Computed values

PBEsol run on ordered Ga₀.₅Al₀.₅BSb₂ [Pmm2, orthorhombic] finished: volume = 23 Å³ per atom
PBEsol run on Bi₃InN₄ [Pmmm, orthorhombic] finished: volume = 16 Å³ per atom
Tersoff (force field) run on Ge3Si5 [Amm2], -1.6% uniaxial strain along [010] finished: lowest optical phonon at the zone centre (negative if imaginary) = 123.3 cm⁻¹
PBE run on ordered W₀.₅Mo₀.₅N [P3̄m1, trigonal], at 16 GPa finished: change in volume = -3.964 %
revPBE run on GeMoSi [Cmmm, orthorhombic], +2.4% uniaxial strain along [001], other dimensions held finished: density of states within about 0.2 eV of the Fermi level = 0.140 states/eV per atom
r2SCAN run on C₃Sn₅ [Cm, monoclinic] finished: volume = 20 Å³ per atom
r2SCAN run on GeS₄Sb₂ [I4̄m2, tetragonal] finished: volume = 23 Å³ per atom
rSCAN run on ordered W₀.₅Mo₀.₅O₃ [P2₁, monoclinic], -3% biaxial strain in the (001) plane (remark: doubtful) finished: hole mass (harmonic mean over directions) = 1.646 m_e
MACE-MPA-0+D3(BJ) (machine-learned potential) run on zinc tungsten oxide [F4̄3m, cubic] finished: longitudinal speed of sound in a polycrystal = 4.697 km/s, transverse speed of sound in a polycrystal = 1.542 km/s, elastic Debye temperature = 174.2 K
r2SCAN run on V [Im-3m], at 3 GPa finished: density of states within about 0.2 eV of the Fermi level = 1.632 states/eV per atom, mean Fermi velocity = 4.209 10⁵ m/s
PBEsol run on Al₂As₃Ga₄P₃ [Pm, monoclinic] (remark: doubtful) finished: static dielectric constant = 13
PBEsol run on CsCl-type HfRu finished: volume = 17 Å³ per atom; vs experiment: volume = 16.77 Å³/atom (diffraction)